DFT results

With DFT (LDA), we obtain for C<sub>4</sub>H<sub>9</sub>NO<sub>2</sub>Se in No. 2 (+0.5% uniaxial strain along [010]) a calculated lowest direct band-gap energy E<sub>dir</sub> of 3.874 eV.

With HSE12s, we obtain for YSc2Te3 in P-3m1 a density of electronic states g(E) within roughly 0.2 eV on either side of the Fermi level of 0.578 states/eV per atom.

Calculations on Ba1 Cu2 Ge2 Y1 in No. 164 with DFT (r2SCAN) yield a heat of formation of -0.62 eV per atom.

Calculations on Rb2MgMnF6 in P4/mmm (+1.5% biaxial strain in the (001) plane) with DFT-PBEsol (remark: not the ground state) yield a calculated bandgap energy of 2.05 eV.

Calculations on ordered Zr<sub>0.5</sub>Ti<sub>0.5</sub>Ir<sub>3</sub> in No. 225 (+1.6% uniaxial strain along [001]) with PET-MAD-S 1.6 (machine-learned potential) yield a strain energy of 3.401 meV atom⁻¹ and a uniaxial stress (tension positive) of 4.721 GPa.

Experiment gives unstrained C18H10Cl2O2S2 (P-1) an optical gap of 2.08 eV (295 K, optical spectroscopy). Calculations on C<sub>18</sub>H<sub>10</sub>Cl<sub>2</sub>O<sub>2</sub>S<sub>2</sub> in No. 2 (-3.6% uniaxial strain along [100], other dimensions held) with HISS yield a calculated lowest direct band-gap energy E<sub>dir</sub> of 2.209 eV.

Calculations on Ge3Si4C3 in Cm with hybrid DFT (HSE06) yield a calculated bandgap energy of 0.00 eV.

Calculations on Mg1 N1 Zr2 in No. 12 with hybrid DFT (HSE06) (remark: doubtful: it includes the strain energy of another functional's geometry) yield a heat of formation of -0.98 eV per atom.

With PET-OMAD-S (machine-learned potential), we obtain for Hg5 Se3 Te4 Zn2 in No. 160 a bulk modulus B of 46 GPa.

With MACE-MPA-0 (machine-learned potential), we obtain for KPbBr3 in R-3c a cell volume per atom of 39.9 Å3/atom.

With evGW@r2SCAN, we obtain for As1 Ba4 I1 Te2 in No. 139 (on the lattice of Ba4SbTe2I) a calculated lowest direct band-gap energy E<sub>dir</sub> of 2.131 eV.

With DFT-PBEsol, we obtain for Co2 Ge2 Ni1 Ru1 in No. 156 a bulk modulus B of 224 GPa.

With EAM (force field), we obtain for Cu5 Mg1 in No. 189 (remark: without LO-TO splitting) a highest phonon wavenumber at q = 0 (without LO–TO splitting) of 326 1/cm.

With hybrid DFT (HSE06), we obtain for TiPt2Al in P4/mmm (-2% biaxial strain in the (001) plane) (remark: without LO-TO splitting) a highest phonon wavenumber at q = 0 (without LO–TO splitting) of 375 1/cm.

Calculations on C<sub>12</sub>H<sub>6</sub>Se<sub>6</sub> in No. 15 with r2SCAN+D3(BJ) yield a calculated bandgap energy of 1.10 eV.

With DFT-PBEsol, we obtain for F6 K1 Rh1 in No. 148 (-2% biaxial strain in the (10-10) plane) a cell volume per atom of 14.1 Å3/atom.

Calculations on Ca2RhO4 in I4/mmm with LAK yield a cell volume per atom of 12.9 Å3/atom.

With SevenNet-0 (machine-learned potential), we obtain for Ba2 Br2 Mg1 S2 in No. 139 (+3.6% biaxial strain in the (001) plane) a strain energy of 16.20 meV atom⁻¹ and an average in-plane normal stress (+ tensile, − compressive) of 2.217 GPa.

Calculations on Hf7 N4 Ta1 in No. 156 (-1.6% biaxial strain in the (0001) plane) with hybrid DFT (HSE06) yield a calculated bandgap energy of 0.00 eV.

Calculations on Pt4 Si5 V1 in No. 156 (+2.4% biaxial strain in the (0001) plane, other dimensions held) with hybrid DFT (HSE06) yield a calculated bandgap energy of 0.00 eV.

Experimentally, Kr (solid) has a band gap of 11.6 eV (direct). Calculations on Kr in R-3m with DD-r2SCANH yield a calculated bandgap energy of 12.18 eV.

With DFT (r2SCAN), we obtain for Au3 Sb1 Sr4 in No. 139 (-1% biaxial strain in the (001) plane) a density of electronic states g(E) within roughly 0.2 eV on either side of the Fermi level of 0.548 states/eV per atom, a strain energy of 1.391 meV atom⁻¹ and an average in-plane normal stress (+ tensile, − compressive) of -0.795 GPa.

With DFT (LDA), we obtain for Au2 Pt7 in No. 162 a heat of formation of 0.05 eV per atom.

Calculations on Ni8 Ta1 V1 in No. 47 with SevenNet-l3i5 (machine-learned potential) yield a cell volume per atom of 11.7 Å3/atom.